When PtPF (space group P3m1) (at 2 GPa) is calculated with rev-vdW-DF2, the lattice constant a is 3.330 Å, the lattice constant c is 4.802 Å, the density is 8.823 g/cm³ and the mean distance to the nearest neighbour is 2.322 Å.
When cubic LaAlO3 (space group Pm-3m) is calculated with r²SCAN (remark: doubtful: it includes the strain energy of another functional's geometry), the formation energy is -3.68 eV/atom. In the lab, LaAlO3 (perovskite, R-3c) shows a formation enthalpy of -3.7345 eV/atom (298 K).
When CdMnTe2 (space group Cm) is calculated with WC, the largest spin moment on one atom is 4.125 μB.
We ran r²SCAN on ordered Hf0.8Ti0.2C (space group Immm) (+1.6% equibiaxial strain in (100)) and found that its longest distance from Hf to its first shell of neighbours is 2.329 Å and its strain normal to the (100) plane is -0.705 %.
We ran CHGNet 0.3.0 (machine-learned potential) on SrCaAl2O6 (space group P4/mmm) and found that its lowest optical phonon at the zone centre (negative if imaginary) is 107.3 cm⁻¹.
When Na2H2OSe (space group Pm) (under 12 GPa pressure) is calculated with HSEsol, the calculated band gap is 3.32 eV.
When Hf4CN3 (space group Cmmm) is calculated with r²SCAN, the longest distance from Hf to its first shell of neighbours is 2.298 Å.
When NaNiNO4 (space group Pnma) is calculated with r²SCAN, the calculated gap between filled and empty bands at the mesh's k-points, which can be wider than the band gap (0 if under 0.1 eV) is 1.08 eV.
We ran GGA-PBEsol on OsRuB4 (space group Pmm2) (-1% equibiaxial strain in (001)) and found that its longest distance from Ru to its first shell of neighbours is 2.272 Å and its strain normal to the (001) plane is 0.391 %.
When Ta2Nb2CN3 (space group P4/mmm) (at 4 GPa) is calculated with r²SCAN, the density of states within about 0.2 eV of the Fermi level is 0.447 states/eV per atom.
We ran rev-vdW-DF2 on diyttrium triselenide (Y2Se3) (space group Pnma) (+1% equibiaxial strain in (001)) and found that its longest distance from Y to its first shell of neighbours is 3.002 Å and its strain normal to the (001) plane is -1.016 %.
When ScInAl2N4 (space group P3m1) is calculated with rSCAN, the hole mass (harmonic mean over directions) is 0.778 m_e.
When Ag6GeWS8 (space group Pm) is calculated with HSE06@PBE, the calculated band gap is 1.76 eV.
When RbKDy2S4 (space group C2/m) is calculated with GGA-PBE, the density is 4.427 g/cm³, the mean distance to the nearest neighbour is 2.895 Å, the lattice constant a is 15.24 Å, the lattice constant b is 4.077 Å, the lattice constant c is 7.063 Å and the β of the conventional cell is 98.83 °.
We ran r²SCAN on TaCu (space group R-3m) (remark: doubtful: it includes the strain energy of another functional's geometry) and found that its formation energy is 0.31 eV/atom.
We ran RPBE on CoCuAl6 (space group P-6m2) and found that its density of states within about 0.2 eV of the Fermi level is 0.426 states/eV per atom.
We ran r²SCAN on NbWCN (space group Pmm2) (-4.5% equibiaxial strain in (010)) and found that its density of states within about 0.2 eV of the Fermi level is 0.116 states/eV per atom, its energy relative to the unstrained cell is 118.5 meV/atom and its mean in-plane stress, positive in tension is -40.69 GPa.
When K2MgMnF6 (space group P4/mmm) is calculated with PBE+U, the largest spin moment on one atom is 4.650 μB.
We ran GGA-PBE on platinum (Pt) (space group Fm-3m) and found that its volume is 15.6 Å³/atom. In the lab, Pt (Fm-3m) shows a volume of 15.09 Å³/atom (diffraction).
When Pb2ZnI6 (space group P3m1) (with the lattice vectors of Pb2CdI6) is calculated with PBE+D3(BJ), the calculated band gap is 1.52 eV.
When Hf2NS (space group Pmm2) is calculated with MS2, the density of states within about 0.2 eV of the Fermi level is 0.465 states/eV per atom and the mean Fermi velocity is 3.748 10⁵ m/s.
When In5AlP6 (space group Pm) (+0.5% equibiaxial strain in (001)) is calculated with GGA-PBE, the volume is 25.6 Å³/atom.
When Tl2MgZnH6 (space group Fm-3m) (+2.4% equibiaxial strain in (110)) is calculated with WC (remark: doubtful), the hole mass (harmonic mean over directions) is 0.490 m_e.
We ran GGA-PBEsol on BaSnO2S (space group P4/mmm) (under 6 GPa pressure) and found that its change in volume is -5.318 %.